Computed values

[PBE+D3(BJ)] RhAsI (P3m1): volume = 22.2 Å³ per atom
[SevenNet-0+D3(BJ) (machine-learned potential)] TiO2(B) (C2/m): volume = 12.0 Å³ per atom [experimental value: TiO2 (P42/mnm): volume = 10.39 Å³/atom (300 K, diffraction)]
[SevenNet-0 (machine-learned potential)] CoAuSi2 (Pmn21) (remark: doubtful: it relaxed to a cell whose proportions differ from the given one's by over 8%): volume = 14.2 Å³ per atom
[DFT-PBEsol] YTlBr4 (Cmmm): volume = 37.6 Å³ per atom